Simulation summary

When Fe3Sn (P63/mmc) is measured, the saturation moment per atom is 1.7 μB (single crystal, 2 K, SQUID magnetometry). We ran PBEsol+SOC on Fe3Sn (space group Pm-3m, #221) and found that its magnetic moment is 1.64 μB per atom.